Formula; Space group; System; Functional; Remark; Result; expt.
In2SbAs; I-42d; -; DFT-PBE; -; volume 32.9 Å³ per atom; -
SnGe2SiO8; Immm, no. 71; +4.5% uniaxial deformation along [001], cell otherwise fixed; DFT-PBEsol; -; mean electron effective mass 0.23 electron masses; -
kesterite-type SnZnCu2Se4; -; -; PW91; -; volume 24.1 Å³ per atom; SnZnCu2Se4 (I-42m): volume 22.93 Å³/atom (diffraction)
Sn2TiSSe5; P3m1, no. 156; -; DFT (LDA); -; lowest optical phonon at the zone centre (negative if imaginary) 23.23 cm⁻¹; -
1T-TiS2; P-3m1; -; rev-vdW-DF2; -; "lattice constant a 3.386 Å; lattice constant c 5.652 Å; density 3.314 g/cm³; mean distance to the nearest neighbour 2.420 Å"; a = 3.407, c = 5.695 Å (CdI2 type, single crystal, X-ray diffraction), density 3.22 g/cm³ (hexagonal)
ordered Sn0.25Ge0.125Si0.625; Pm, no. 6; -; GFN1-xTB (tight binding); -; volume 24.5 Å³ per atom; -
Zn2MgO3; P3m1, no. 156; -; PBE+D3(BJ); -; calculated band gap 1.27 eV; Zn2MgO3 (alloy, P63mc): band gap 3.99 eV (film, optical transmission)
InGaAl2N4; Pm; -; DFT (r2SCAN); -; mean electron effective mass 0.22 electron masses; -
CdCl2-type NiCl2; -; external pressure of 4.5 GPa; DFT (LDA); without LO-TO splitting; highest zone-center phonon frequency 309 cm⁻¹; -
CoTi; P-6m2, no. 187; -; SevenNet-l3i5 (machine-learned potential); doubtful: it relaxed to a cell whose proportions differ from the given one's by over 8%; volume 13.6 Å³ per atom; -
ordered Al1.5Ga0.5O3; R-3, no. 148; ordered R-3 structure with 29% unlike-atom pairs; DFT-PBEsol; -; volume 8.9 Å³ per atom; -
Y2Se2HI; Pmm2, no. 25; (010) in-plane biaxial strain of +1.5%; DFT-PBEsol; -; "longest distance from I to its first shell of neighbours 2.988 Å; strain normal to the (010) plane -0.357 %"; -